First-principles data

orthorhombic PtLaGe$_2$ (Cmcm) | DFT (r2SCAN) | mean atomic volume 21 Å3/atom
Rb2K3IrO6 (C2/m) | DFT (r2SCAN) | mean atomic volume 18 Å3/atom
monoclinic NpTl$_3$Sb$_2$Te$_6$ (C2/m) | r2SCAN+rVV10 | mean atomic volume 34 Å3/atom
Ca2Ag3Zn (Fmmm) | DFT (r2SCAN) | mean atomic volume 23 Å3/atom
monoclinic Pt$_8$Pd$_2$V (C2/m) | DFT (r2SCAN) | mean atomic volume 15 Å3/atom
orthorhombic U$_2$Fr$_2$S$_5$ (Cmce) | r2SCAN+rVV10 | mean atomic volume 28 Å3/atom
Nb3VMn4 (P4/mmm) | DFT (r2SCAN) | mean atomic volume 14 Å3/atom
triclinic FeNa$_4$O$_4$ (P-1) | DFT (r2SCAN) | mean atomic volume 13 Å3/atom [experiment: volume 13.48 Å³/atom (diffraction)]
CsSm2AgS4 (Cmcm) | r2SCAN+rVV10 | mean atomic volume 26 Å3/atom
YRh4Ge6 (I-42m) | DFT (r2SCAN) | mean atomic volume 17 Å3/atom
monoclinic Zr$_2$Rb$_5$F$_{13}$ (C2/m) | DFT (r2SCAN) | mean atomic volume 19 Å3/atom
Ag5Au2Zn12 (C2/m) | DFT (r2SCAN) | mean atomic volume 16 Å3/atom
tetragonal Al$_5$Ir$_4$Fe (P4/mmm) | DFT (r2SCAN) | mean atomic volume 13 Å3/atom
La8InGa2 (Immm) | DFT (r2SCAN) | mean atomic volume 31 Å3/atom
orthorhombic ZnAu$_2$Ca$_3$ (Pnma) | DFT (r2SCAN) | mean atomic volume 26 Å3/atom
K3Sr3AlP4 (P63mc) | r2SCAN+rVV10 | mean atomic volume 29 Å3/atom